Q: What does PBE0 give for AlN (space group F-43m)?
A: The calculated direct band gap is 6.432 eV.
Experimentally, AlN (F-43m) has a smallest direct gap of 5.93 eV (film, spectroscopic ellipsometry).

Task: estimate the r2SCAN result for tantalum diboride (space group No. 191) (in the VB2 lattice).
Answer: mean NN distance 1.914 Å and average distance from the Ta site to its 12 nearest neighbors 2.291 Å

Q: What does SevenNet-0 (machine-learned potential) give for Pr2TiAlO6 (space group No. 148)?
A: The volume is 11.7 Å^3/atom.

Task: estimate the LAK result for gold.
Answer: N(E) within ~0.2 eV of EF 0.280 states/eV per atom and Fermi-surface average of vF 14.24 10⁵ m/s

Q: What does HSE06@PBE give for GaAlAs2 (space group No. 156)?
A: The calculated energy band gap is 1.28 eV.

Q: What does PBE+D3(BJ) give for WSTe (space group P-6m2)?
A: The volume is 20.5 Å^3/atom.

Task: estimate the r²SCAN+D3(BJ) result for SiH (space group No. 164) (-3% (0001) biaxial strain, out-of-plane dimension fixed).
Answer: energy relative to the unstrained structure 15.14 meV/atom and direction-averaged in-plane stress σip (positive for tension) -5.210 GPa

Task: estimate the PBE result for CaMgCl4 (space group No. 123).
Answer: volume 23.8 Å^3/atom

Task: estimate the GW (G0W0@PBE) result for carbon dioxide (space group No. 181).
Answer: calculated direct band gap 9.406 eV

Task: estimate the PBE+D3(BJ) result for SnPtS3Se (space group No. 156) ((0001)-plane biaxial strain: -2.4%).
Answer: unit cell dimension a 3.560 Å, length of lattice vector c 11.32 Å, crystal density 6.534 g/cc, mean NN distance 2.491 Å, smallest first-neighbour distance of sulfur 2.390 Å and maximum distance from S to its first-shell neighbors 2.559 Å

Task: estimate the PBE result for Ni2InSb (space group P21) (at 4 GPa).
Answer: unit cell dimension a 4.944 Å, lattice constant b 5.114 Å, length of lattice vector c 5.147 Å, crystal density 9.075 g/cc, mean NN distance 2.587 Å and smallest first-neighbour distance of indium 2.604 Å

Task: estimate the PBE+D3(BJ) result for Zr2CS2 (space group No. 139).
Answer: volume 19.8 Å^3/atom

Task: estimate the PBE result for Sr5V5Si6 (space group No. 8) (remark: doubtful: it includes the strain energy of another functional's geometry).
Answer: ΔEf -0.03 eV atom⁻¹

Task: estimate the GLLB-SC result for WMo3S6Se2 (space group No. 6) (+0.5% uniaxial strain parallel to [010]).
Answer: directionally averaged hole effective mass (harmonic mean) 0.806 m_e

Q: What does PBE+D3(BJ) give for Cu2Sb2Se5 (space group P-3m1) (remark: doubtful)?
A: The N(E) within ~0.2 eV of EF is 0.585 states/eV per atom.

Q: What does PBE+U give for Zn4SeS3 (space group P-43m) (at 5 GPa)?
A: The volume is 19.8 Å^3/atom.